First-principles data

Q: What does PET-MAD-S 1.6 (machine-learned potential) give for HfTeF<sub>2</sub> (space group P4/mmm, #123) ((001) plane strained biaxially by -2%)?
A: The lowest optical phonon at the zone centre (negative if imaginary) is -45.21 cm⁻¹.

Task: estimate the PBEsol result for Zr2Fe3Ga (space group P63/mmc) (+0.8% biaxial strain in the (10-10) plane).
Answer: density of states within about 0.4 eV of the Fermi level 0.716 states/eV per atom, spin polarisation near the Fermi level 2.51 %, largest spin moment on one atom 1.532 μB, energy relative to the unstrained cell 1.832 meV/atom and mean in-plane stress, positive in tension 2.518 GPa

Task: estimate the r2SCAN0 result for rock-salt magnesium sulphide (space group Fm-3m, #225) (at 10 GPa).
Answer: calculated smallest direct gap 7.000 eV

Q: What does PBE give for VInC<sub>2</sub> (space group P3m1, #156) (+2% uniaxial deformation along [0001])?
A: The calculated band gap is 0.00 eV.

Task: estimate the HSE06@PBE result for SiGeN2F2 (space group Cmmm).
Answer: calculated smallest direct gap 3.333 eV

Task: estimate the AM05 result for ZrN (space group P63/mmc) (-0.75% uniaxial strain along [11-20]).
Answer: density of states within about 0.2 eV of the Fermi level 0.259 states/eV per atom

Q: What does SevenNet-0 (machine-learned potential) give for ZrGeSi<sub>2</sub>O<sub>8</sub> (space group C2/m, #12)?
A: The shear modulus (Hill average) is 126.2 GPa, the Young's modulus (Hill average) is 319.9 GPa, the Poisson's ratio (Hill average) is 0.267, the longitudinal speed of sound in a polycrystal is 8.917 km/s, the transverse speed of sound in a polycrystal is 5.026 km/s and the elastic Debye temperature is 782.2 K.

Q: What does EAM (force field) give for ZrGa2-type Al<sub>2</sub>Ti ((001) plane strained biaxially by -1.2%)?
A: The volume is 16.4 Å³ per atom.
In experiments on unstrained Al2Ti (Cmmm), the volume is 16.09 Å³/atom (diffraction).

Task: estimate the PBE result for TiSiC<sub>2</sub> (space group Cm, #8) ((001) plane strained biaxially by +1.2%).
Answer: longest distance from C to its first shell of neighbours 2.102 Å and strain normal to the (001) plane -0.891 %

Q: What does PBEsol give for PbFe<sub>2</sub>BaO<sub>6</sub> (space group P4/mmm, #123) ((001) plane strained biaxially by -1.6%)?
A: The volume is 11.3 Å³ per atom.

Task: estimate the PBE+U result for EuCu2GeS4 (space group P3121).
Answer: formation energy -1.04 eV per atom

Task: estimate the PBE result for InScN<sub>2</sub> (space group P4/nmm, #129).
Answer: lowest optical phonon at the zone centre (negative if imaginary) 111.6 cm⁻¹